Calculated properties

vdW-DF-C09 gives Ga₄S₂SeTe (No. 8) (+2% biaxial strain in the (100) plane) a total energy per atom referenced to zero strain of 6.164 meV/atom and a mean in-plane stress σ∥ (positive = tensile) of 1.909 GPa.
mBEEF gives ScZnZr (No. 129) (remark: doubtful: the cell isn't fully relaxed) an E_form of -0.24 eV/atom.
GGA-PBEsol predicts that MgO₂Sr (No. 129) (remark: doubtful: the cell is unstable against strain in DFT) has a C11 of -745.8 GPa, a C12 of 1034 GPa, a C13 of 38.25 GPa, a C33 of 200.1 GPa and a C44 of 46.89 GPa.
rVV10 gives Cd₃Mg₂S₅ (No. 160) a computed minimum direct band gap of 1.351 eV.
HSE gives PdSrZn₄ (No. 187) a volume of 19.0 Å3/atom.
HSE gives Al₃In₂N₄Sb (No. 160) an E_form of -0.32 eV/atom.
GGA-PBEsol predicts that C₂Hf₄SSi (No. 187) has a minimum optical phonon frequency ω_min at the Γ point (imaginary modes negative) of 71.98 1/cm, a phonon-limited basal-plane resistivity at room temperature of 34.52 micro-ohm cm, an e-ph resistivity at room temperature (I ∥ c) of 56.26 micro-ohm cm, an e-ph coupling constant of 0.653 and a mean free path of electrons at room temperature of 5.159 nm.
r2SCAN+D3(BJ)-ATM predicts that MgLa2HfO6 (R-3) has an electron effective mass m* of 2.49 m_0.
vdW-DF-cx gives AgInSnTi (No. 47) an E_form of -0.16 eV/atom.
MS2 predicts that C₆Nb₂Si₃Ta (No. 156) has an electronic DOS in a window of about ±0.4 eV centered on the Fermi energy of 0.307 states/eV per atom.
r²SCAN gives Ca₂HSb (No. 129) an electron effective mass m* of 0.49 m_0.
Experimentally, unstrained AgInO2 (3-layer polytype, R-3m) has a band gap of 2.05 eV (powder, diffuse reflectance). HSE predicts that delafossite AgInO₂ (-3% uniaxial strain along [11-20], other dimensions held) has a computed bandgap energy of 1.65 eV.
mTASK predicts that AsBe₂Na₂P (No. 187) has a hole effective mass mh* harmonically averaged over directions of 0.356 m_0.
HSE gives LiPbIrH6 (F-43m) a computed bandgap energy of 2.78 eV.
LDA predicts that IrKS₂ (No. 166) has a volume of 23.1 Å3/atom.
GFN1-xTB (tight binding) gives C₂NV₃ (No. 12) a volume of 8.6 Å3/atom.
r2SCAN-L predicts that C₂VW (No. 25) has an E_form of -0.17 eV/atom.
r²SCAN predicts that C₅Ge₄Si₃ (No. 156) has a density of 4.742 g cm⁻³, a mean nearest-neighbour distance of 1.991 Å, a cell length a of 3.047 Å, a lattice parameter c of 18.93 Å and a ⟨d⟩ from the C site to its 4 NNs of 1.850 Å.
AM05 gives BaNi₂Si₂Sr (No. 74) a volume of 24.2 Å3/atom.
GGA-PBEsol gives BaO4I2 (Ccce) a computed bandgap energy of 0.70 eV.
GGA-PBEsol gives Ni₄ScTi (No. 216) a Poisson's ratio (Hill) of 0.293, a polycrystalline longitudinal sound velocity of 6.416 km/s, a speed of sound (shear waves, polycrystal) of 3.469 km/s and a Debye temperature from elastic constants of 495.0 K.
GGA-PBEsol predicts that ScSnZr₄ (No. 65) has a compression modulus of 91 GPa.
PET-OMat-S (machine-learned potential) gives Cd₂SSe₄Zn₃ (No. 160) (remark: without LO-TO splitting) a highest Γ-point phonon frequency of 299 1/cm.
TASK predicts that I₃InNa₂ (No. 71) (remark: doubtful) has an electron effective mass m* of 0.35 m_0.